With r2SCAN, we obtain for Th3Cu3Sb4 (I-43d) a V/N of 23.2 Å³/atom.
Calculations on TiO2 (Pbcn) with r2SCAN yield a V/N of 10.4 Å³/atom. Experimentally, TiO2 (P42/mnm) has a volume of 10.39 Å³/atom (300 K, diffraction).
Calculations on FeSbSe (P2$_{1}$/c, #14) with r2SCAN+rVV10 yield a V/N of 17.8 Å³/atom.
Calculations on germanium ditelluride (GeTe$_{2}$) (P6$_{3}$mc, #186) with r2SCAN+D4 yield a V/N of 28.9 Å³/atom.
Calculations on Fe$_{11}$GaY (P4/nmm, #129) with r2SCAN yield a V/N of 13.6 Å³/atom.
Calculations on Hf4Pt4InSb3 (P-43m) with r2SCAN yield a V/N of 21.5 Å³/atom.
Calculations on Ba4ScZr2TaO12 (I4/mmm) with r2SCAN yield a V/N of 14.4 Å³/atom.
Calculations on Ca$_{2}$P$_{2}$O$_{7}$·H$_{2}$O (P2$_{1}$/c, #14) with r2SCAN yield a V/N of 11.6 Å³/atom. Measurements on it find a volume of 12.40 Å³/atom (180 K, diffraction).
With r2SCAN, we obtain for TlCo3O6 (Cmcm) a V/N of 11.4 Å³/atom.
With r2SCAN, we obtain for Mn2Co8Ir10B (P-6m2) a V/N of 13.0 Å³/atom.
Calculations on As$_{4}$Be$_{2}$GeSi (I$\bar{4}$, #82) with r2SCAN+rVV10 yield a V/N of 19.2 Å³/atom.
With PBEsol, we obtain for GePt$_{2}$Si (P2$_{1}$/m, #11) a V/N of 15.6 Å³/atom.
Calculations on Ge$_{6}$PS$_{26}$Si$_{6}$ (P1, #1) with r2SCANh yield a V/N of 23.2 Å³/atom.
With r2SCAN, we obtain for CdHg$_{2}$S$_{4}$Zn (Cm, #8) a V/N of 24.1 Å³/atom.
Calculations on BaPd$_{4}$Tc$_{26}$Ti$_{28}$ (P4/mmm, #123) with r2SCAN yield a V/N of 15.6 Å³/atom.
With r2SCAN+rVV10, we obtain for InAl2SbAs2 (Cmc21) a V/N of 26.3 Å³/atom.
Calculations on CaO$_{8}$S$_{2}$Zn (P$\bar{4}$n2, #118) with HSE06 yield a V/N of 14.2 Å³/atom.
Calculations on Bi$_{2}$O$_{4}$Sr (I4/mmm, #139) with r2SCANh yield a V/N of 18.1 Å³/atom.
Calculations on Al$_{16}$Li$_{15}$O$_{32}$ (R$\bar{3}$m, #166) with r2SCAN yield a V/N of 8.1 Å³/atom.
Calculations on BaSrScGaSnO3 (P4/nmm) with r2SCAN yield a V/N of 19.2 Å³/atom.
With r2SCAN, we obtain for NiPt2Sn3 (P63/mmc) a V/N of 19.2 Å³/atom.
With r2SCAN+rVV10, we obtain for Ba$_{3}$Se$_{5}$V (I4/mcm, #140) a V/N of 30.0 Å³/atom.
With r2SCAN+U+rVV10, we obtain for CuSi2O5 (P2/m) a V/N of 11.4 Å³/atom.
With r2SCAN, we obtain for B$_{8}$HfHo$_{2}$Sc (P6/mmm, #191) a V/N of 10.9 Å³/atom.
Calculations on NNa$_{2}$Pd$_{2}$ (P4/mmm, #123) with r2SCAN yield a V/N of 15.7 Å³/atom.
Calculations on O$_{6}$Pa$_{2}$Sn (Cmcm, #63) with r2SCAN yield a V/N of 15.4 Å³/atom.
With r2SCAN, we obtain for LiCu4As2 (R-3m) a V/N of 14.8 Å³/atom.
Calculations on OY$_{4}$ (P$\bar{3}$m1, #164) with r2SCAN yield a V/N of 27.0 Å³/atom.
With r2SCAN, we obtain for lanthanum oxide fluoride (LaOF) (Pnma, #62) a V/N of 14.8 Å³/atom. When LaOF (R-3m) is measured, the volume is 15.96 Å³/atom (diffraction).
With r2SCAN+U, we obtain for Cu5AuGe5BO18 (P1) a V/N of 16.4 Å³/atom.
Calculations on OZr$_{4}$ (P6$_{3}$/mmc, #194) with r2SCAN yield a V/N of 19.2 Å³/atom.
With HSEsol, we obtain for zincospiroffite (O$_{8}$Te$_{3}$Zn$_{2}$) a V/N of 14.4 Å³/atom. Experimentally, it has a volume of 14.82 Å³/atom (diffraction).